Ag₃SbO₄ (space group C2/c), with the lattice vectors of Ag₃AsO₄ / BEEF-vdW / calculated electronic band gap: 0.00 eV
MgCdHgS₃ (space group C222₁) / PBEsol / enthalpy of formation: -0.73 eV/atom
W₂AlInS₈ (space group C2/m), C2/m configuration, 0% heteroatomic pairs / SevenNet-0 (machine-learned potential) / atomic volume: 20.8 Å³ per atom
HgCd₂Te₃ (space group Imm2) / MN15 / calculated direct gap E_g,dir: 1.639 eV
Fe2P-type Pd₂Ge / PBEsol / density of states N(E) averaged over approximately E_F ± 0.2 eV: 0.243 states/eV per atom / G_Hill: 45.05 GPa / Hill-averaged Young's modulus: 124.8 GPa / C11: 244.5 GPa / C12: 157.6 GPa / C13: 169.1 GPa
MgNiSn₂O₆ (space group R3), ferromagnetic / LDA / maximum atom-resolved spin moment: 1.540 μ_B
MoRuSi (space group P6̄m2), with the lattice vectors of MoRuGe / MACE-MPA-0 (machine-learned potential) / G_Hill: 52.56 GPa / Hill-averaged Young's modulus: 145.4 GPa / C11: 299.5 GPa / C12: 212.0 GPa / C13: 117.4 GPa / C33: 379.6 GPa
Pb₃CdSSe₃ (space group Imm2), +2% strain along the [100] axis, no transverse cell relaxation / M06-SX / calculated direct gap E_g,dir: 1.744 eV
CdSc₂SnO₆ (space group R3), +1% strain along the [0001] axis, no transverse cell relaxation / HSE06+BSE / optical reflectivity at a wavelength of 589 nm: 14.28 % / index of refraction at 589 nm: 2.215
Sr₂Pd₃CuBi₄ (space group P4̄m2), -2.4% strain along the [100] axis, no transverse cell relaxation / r²SCAN / density of states N(E) averaged over approximately E_F ± 0.2 eV: 0.422 states/eV per atom / strain energy: 3.314 meV/atom / axial stress under uniaxial loading (tensile positive): -2.030 GPa
FeMn₂Ni (space group P2/m) / SevenNet-l3i5 (machine-learned potential) / enthalpy of formation: 0.05 eV/atom
Co₂Al₃ (space group P3̄m1), biaxially strained by -1% in the (112̄0) plane / r²SCAN / (112̄0) out-of-plane strain: 0.656 %
Pb₃S₂Se (space group C2/c) / HSE06 / calculated electronic band gap: 0.74 eV
Hf5MoCo4 (space group P4/mmm) / CHGNet 0.3.0 (machine-learned potential) / atomic volume: 16.3 Å³ per atom
CoCu (space group P3̄m1) / PBEsol / atomic volume: 10.9 Å³ per atom
V₇Si (space group I4/mmm) / PBEsol / atomic volume: 12.8 Å³ per atom
Cd2SnO4 (space group Fddd) / SG4 / bulk elastic modulus: 95 GPa
Hf₂Sn₃S₁₀ (space group P3̄m1) / M08-SO / calculated direct gap E_g,dir: 4.600 eV
Ir₃Si (space group I4/mcm), biaxially strained by +3% in the (001) plane / vdW-DF-C09 / density of states N(E) averaged over approximately E_F ± 0.2 eV: 0.803 states/eV per atom
BeMnS₂ (space group I4̄2d), 1.5 GPa / HSE06 / calculated direct gap E_g,dir: 3.854 eV / maximum atom-resolved spin moment: 4.389 μ_B / median optical transition energy E_med: 8.441 eV
C₁₆H₁₀HgN₄O₂ (space group P1̄) / N12 / hole effective mass (harmonic mean over directions): 2.000 m₀
cadmium metasilicate (space group R3̄), with the lattice vectors of ZnSiO₃ / r²SCAN / calculated direct gap E_g,dir: 4.461 eV [observed: unstrained CdSiO3 (P21/c): band gap 5.1 eV (powder, 10 K, synchrotron UV-VUV luminescence excitation edge)]
InBiSe₂ (space group R3m), +1% [11̄00] uniaxial strain / r2SCAN+rVV10 / electron effective mass m*: 0.22 m₀
PbHg₃S₄ (space group P4̄3m) / HSE06 / atomic volume: 28.2 Å³ per atom